First-principles data

r2SCAN+U run on NiFe2PdO6 (R3) finished: largest atom-resolved magnetic moment = 3.91 Bohr magnetons, magnetic polarization J = 0.91 T, energy advantage of parallel spin alignment over the best alternative arrangement = -77 meV per magnetic atom
r²SCAN run on Mn8FeGe7N16 (I-4) finished: largest atom-resolved magnetic moment = 3.76 Bohr magnetons, magnetic polarization J = 0.13 T, modulus of the electron spin polarization P(EF) = 96 %, energy advantage of parallel spin alignment over the best alternative arrangement = -326 meV per magnetic atom
r²SCAN run on Gd9Ti6NbO28 (P1) (remark: the magnetic order is undecided) finished: largest atom-resolved magnetic moment = 6.86 Bohr magnetons, magnetic polarization J = 0.15 T, energy advantage of parallel spin alignment over the best alternative arrangement = -3 meV per magnetic atom
r²SCAN run on ZrTiS3 (C2/m) finished: largest atom-resolved magnetic moment = 0.60 Bohr magnetons, magnetic polarization J = 0.00 T, modulus of the electron spin polarization P(EF) = 0.00 %, energy advantage of parallel spin alignment over the best alternative arrangement = -6.9 meV per magnetic atom
r²SCAN run on YMo(BO3)2 (R-3) finished: largest atom-resolved magnetic moment = 1.77 Bohr magnetons, magnetic polarization J = 0.00 T, energy advantage of parallel spin alignment over the best alternative arrangement = -4 meV per magnetic atom
r2SCAN+U run on Tl2NiGeO6 (P2_1/c) finished: largest atom-resolved magnetic moment = 1.70 Bohr magnetons, magnetic polarization J = 0.00 T, energy advantage of parallel spin alignment over the best alternative arrangement = -3 meV per magnetic atom
r2SCAN+U run on InV7O18 (P-1) (remark: the magnetic order is undecided) finished: largest atom-resolved magnetic moment = 1.39 Bohr magnetons, magnetic polarization J = 0.06 T, energy advantage of parallel spin alignment over the best alternative arrangement = 0.0 meV per magnetic atom
r2SCAN+U run on BaCo2Sb2O8 (R-3) finished: largest atom-resolved magnetic moment = 2.62 Bohr magnetons, magnetic polarization J = 0.00 T, energy advantage of parallel spin alignment over the best alternative arrangement = -1 meV per magnetic atom
r²SCAN run on Mn5Fe2H13 (P-1) finished: largest atom-resolved magnetic moment = 3.69 Bohr magnetons, magnetic polarization J = 0.00 T, modulus of the electron spin polarization P(EF) = 0.00 %, energy advantage of parallel spin alignment over the best alternative arrangement = -167 meV per magnetic atom
r2SCAN+U run on NaNiO2 (C2/m) (remark: the magnetic order is undecided) finished: largest atom-resolved magnetic moment = 0.98 Bohr magnetons, magnetic polarization J = 0.10 T, energy advantage of parallel spin alignment over the best alternative arrangement = -38 meV per magnetic atom [experiment: NaNiO2 (monoclinic Jahn-Teller distorted layered structure, C2/m): ordered moment 1 μB (powder, for Ni, neutron diffraction)]
r²SCAN run on LaVN2 (I-42d) (remark: the magnetic order is undecided) finished: largest atom-resolved magnetic moment = 0.89 Bohr magnetons, magnetic polarization J = 0.24 T, modulus of the electron spin polarization P(EF) = 58 %, energy advantage of parallel spin alignment over the best alternative arrangement = 3 meV per magnetic atom
r2SCAN+U run on Sr4HgMn2O9 (P321) finished: largest atom-resolved magnetic moment = 2.58 Bohr magnetons, magnetic polarization J = 0.00 T, energy advantage of parallel spin alignment over the best alternative arrangement = -11 meV per magnetic atom
r²SCAN run on MnFeSi2 (P2_1) finished: largest atom-resolved magnetic moment = 1.99 Bohr magnetons, magnetic polarization J = 0.81 T, modulus of the electron spin polarization P(EF) = 68 %
r2SCAN+U run on LiNi4O8 (C2/m) finished: largest atom-resolved magnetic moment = 0.96 Bohr magnetons, magnetic polarization J = 0.09 T, energy advantage of parallel spin alignment over the best alternative arrangement = 4 meV per magnetic atom
r²SCAN run on Cu5NiGa2S8 (P-42m) (remark: the magnetic order is undecided) finished: largest atom-resolved magnetic moment = 1.04 Bohr magnetons, magnetic polarization J = 0.05 T, modulus of the electron spin polarization P(EF) = 43 %, energy advantage of parallel spin alignment over the best alternative arrangement = 4 meV per magnetic atom
r²SCAN run on TiRu3O8 (P2_1/c) finished: largest atom-resolved magnetic moment = 0.94 Bohr magnetons, magnetic polarization J = 0.00 T
r²SCAN run on ScFe3Co4 (Im-3m) finished: largest atom-resolved magnetic moment = 3.12 Bohr magnetons, magnetic polarization J = 1.76 T, modulus of the electron spin polarization P(EF) = 38 %, energy advantage of parallel spin alignment over the best alternative arrangement = 210 meV per magnetic atom
r²SCAN run on V2MoGe2 (P4/mbm) (remark: the magnetic order is undecided) finished: largest atom-resolved magnetic moment = 0.61 Bohr magnetons, magnetic polarization J = 0.18 T, modulus of the electron spin polarization P(EF) = 21 %, energy advantage of parallel spin alignment over the best alternative arrangement = 3 meV per magnetic atom
r2SCAN+rVV10 run on MnSb2S4 (R-3m) finished: largest atom-resolved magnetic moment = 4.32 Bohr magnetons, magnetic polarization J = 0.00 T, energy advantage of parallel spin alignment over the best alternative arrangement = -7 meV per magnetic atom
r²SCAN run on Fe5Ge2Te2 (P-3m1) (remark: the magnetic order is undecided) finished: largest atom-resolved magnetic moment = 2.87 Bohr magnetons, magnetic polarization J = 0.84 T, modulus of the electron spin polarization P(EF) = 14 %, energy advantage of parallel spin alignment over the best alternative arrangement = 0.9 meV per magnetic atom
r²SCAN run on ScTi6Sn4 (R-3m) (remark: the magnetic order is undecided) finished: largest atom-resolved magnetic moment = 0.86 Bohr magnetons, magnetic polarization J = 0.34 T, modulus of the electron spin polarization P(EF) = 44 %, energy advantage of parallel spin alignment over the best alternative arrangement = 3 meV per magnetic atom
r2SCAN+U+rVV10 run on Mg3NiO4 (Pm-3m) finished: largest atom-resolved magnetic moment = 1.64 Bohr magnetons, magnetic polarization J = 0.00 T, energy advantage of parallel spin alignment over the best alternative arrangement = -141 meV per magnetic atom
r²SCAN run on Cr3TiN4 (P-6m2) finished: largest atom-resolved magnetic moment = 1.07 Bohr magnetons, magnetic polarization J = 0.00 T, modulus of the electron spin polarization P(EF) = 0.00 %, energy advantage of parallel spin alignment over the best alternative arrangement = -5 meV per magnetic atom
r²SCAN run on Co6C9Te8 (P-3m1) (remark: the magnetic order is undecided) finished: largest atom-resolved magnetic moment = 1.32 Bohr magnetons, magnetic polarization J = 0.00 T, modulus of the electron spin polarization P(EF) = 0.00 %